15R-carborundum [R3m] (+0.8% uniaxial strain along [1-100]) was studied in PBEsol, where its average volume per atom equals 10.4 Å³/atom. As measured, unstrained SiC (P3m1) has a volume of 10.34 Å³/atom (diffraction).
C$_{6}$Br$_{6}$ [P2$_{1}$/c] (-0.75% biaxial strain in the (100) plane) was studied in CHGNet 0.3.0+D3(BJ) (machine-learned potential) (remark: doubtful: it relaxed to a cell whose proportions differ from the given one's by over 8%), where its average volume per atom equals 20.2 Å³/atom.
Within PET-OMat-S (machine-learned potential), Mn2CoSi [F-43m] is found to have an average volume per atom of 11.1 Å³/atom.
niobium tetratelluride [P4/mcc] (+0.75% uniaxial strain along [001]) was studied in PBEsol, where its average volume per atom equals 28.5 Å³/atom. Experimentally, unstrained NbTe4 (P4/mcc) has a volume of 28.88 Å³/atom (diffraction).
Ca2Au2Cu3 [C2/m] was studied in r2SCAN, where its average volume per atom equals 18.9 Å³/atom.
Sn$_{3}$Be$_{2}$Se$_{3}$Te$_{2}$ [R3m] (at 4 GPa) was studied in PBEsol, where its average volume per atom equals 22.0 Å³/atom.
pyrochlore Lu$_{2}$V$_{2}$O$_{7}$ was studied in MACE-MPA-0 (machine-learned potential), where its average volume per atom equals 11.3 Å³/atom.
Within PBEsol, Mn$_{6}$ZnGeN$_{2}$ [P4/mmm] is found to have an average volume per atom of 10.3 Å³/atom.